First-principles data

| Formula | Space group | Case | experiment | Theory | Remark | Theoretical band gap [eV] |
|---|---|---|---|---|---|---|
| C6H7NO3 | P21/m | pressurized to 1.5 GPa | - | rVV10 | - | 2.9 |
| HfMnCoPt | Pmmm | using the VMnCoPt cell parameters | - | DFT-PBEsol | - | 0.0 |
| Cd5HgS3TeSe2 | Cm | (001) plane strained biaxially by -0.8% | - | optPBE-vdW | - | 0.2 |
| TiVFeCo | F-43m | (001) plane strained biaxially by -1.6% | - | PBEsol+DMFT | - | 0.0 |
| ordered SnS1.5Se0.5 | Cm | - | - | HSE06@PBE | - | 1.8 |
| MgGe2Sn2O5 | Cm | using the MgCd2Sn2O5 cell parameters | - | DFT-HSE06 | doubtful: a control may not isolate what it is meant to, or may not be quite as described | 2.1 |
| MgCu4Sn-type MgLuNi4 | - | - | - | PBEsol+DMFT | - | 0.0 |
| half-Heusler ZrIrAs | F-43m | - | - | mTASK | - | 0.9 |
| AgCrP2S6 | P2/c | under uniaxial strain of -1.2% in the [001] direction | unstrained AgCrP2S6 (P2/c): optical gap = 1.32 eV (300 K, absorption onset from transmission and reflection) | rev-vdW-DF2 | not the ground state | 0.6 |
| CdHgZnTe3 | I4mm | pressurized to 1 GPa | - | BEEF-vdW | - | 0.0 |
| PbCO3 | Pmmn | using the BaCO3 cell parameters | unstrained PbCO3 (Pnma): band gap = 4.4 eV | M08-HX | - | 7.7 |
| Co6IrPt | P4/mmm | - | - | DFT-PBEsol | - | 0.0 |
| ZrMn2P2 | I4/mmm | - | - | BLYP | - | 0.0 |
| HfSHCl | R3m | - | - | HSE06+D3(BJ) | - | 3.2 |
| In3AsS3 | P21/m | - | - | HISS+SOC | doubtful | 0.5 |
| Ag2ZnO4 | Fd-3m | using the Cu2ZnO4 cell parameters | - | DFT-r2SCAN | doubtful: a missing or small moment may come from starting with too little spin, or none | 0.0 |
| La4SbP2Te | P2/m | on the lattice of La4SbP2Se | - | DFT-HSE06 | - | 0.0 |
| cubic CdSe | F-43m | - | band gap = 1.7 eV (zincblende, 300 K) | GW (G₀W₀@HSE06) | - | 1.8 |
| KSbI4 | C2/m | - | - | DFT-r2SCAN | - | 1.7 |
| MgHgZn3Se5 | Imm2 | - | - | TASK | - | 2.0 |
| PbGe3Se6 | Pm | sheared by +2.25% between the [100] and [010] axes | - | r2SCAN+rVV10 | - | 0.0 |
| Mg4CdHgSe6 | P1 | - | - | BLYP+D3 | - | 1.7 |
| Cs6RbKHg4P4 | Cm | using the Cs6RbKAu4P4 cell parameters | - | DFT-HSE06 | - | 0.0 |
| TiNi2Si3 | R3m | pressurized to 3 GPa | - | WC | - | 0.0 |